DFT results

compound, symmetry, case, method, remark, volume [Å³ per atom], measured
ZnTiH6, Imma, -, PET-OMat-S (machine-learned potential), doubtful: it relaxed to a cell whose proportions differ from the given one's by over 8%, 9, -
LaRh3Ga2, P6/mmm, +2% biaxial strain in the (0001) plane, MACE-MPA-0 (machine-learned potential), -, 18, -
CuFeSe2 (copper iron diselenide), P-42m, -, PBEsol, not the ground state, 18, CuFeSe2 (P-42c): volume = 21.12 Å³/atom (diffraction)
B2 YZn, -, -, PBEsol, -, 22, volume = 22.90 Å³/atom (diffraction)
HfZrTi2Se8, C222, -, SevenNet-l3i5+D3(BJ) (machine-learned potential), doubtful: it relaxed to a cell whose proportions differ from the given one's by over 8%, 22, -
MgRh2Al, Fm-3m, -, PBEsol, -, 14, -
Zr2Co2In, P4/mbm, -, PBE, -, 17, -
rhombohedral Sb, R-3m, at 1 GPa, PBE, -, 31, "Sb (R-3m) at ambient pressure: volume = 29.96 Å³/atom (4 K, diffraction)"
LiBiZr2O6, Pmm2, -, MACE-MPA-0+D3(BJ) (machine-learned potential), -, 15, -
Y2Sc2InN5, R3m, "biaxial ε∥ = +1.5%, (0001) plane", PET-OMat-S+D3(BJ) (machine-learned potential), -, 13, -
CdSnSiGeO7, P1, +2% biaxial strain in the (001) plane, SevenNet-0+D3(BJ) (machine-learned potential), -, 13, -
LaSc, P4/mmm, -, PBEsol, -, 29, -
GeSiO4, F-43m, -, SevenNet-0 (machine-learned potential), -, 19, -
wurtzite InAs, P63mc, -1.5% biaxial strain in the (0001) plane, LDA, -, 27, unstrained InAs (F-43m): volume = 27.79 Å³/atom (diffraction)
Ba3Ti2SnO9, Pmm2, -, MACE-MPA-0 (machine-learned potential), -, 14, -
FeCo2NiB4, Amm2, "ε_[001] = +2.4%, uniaxial", PET-OMat-S (machine-learned potential), -, 8, -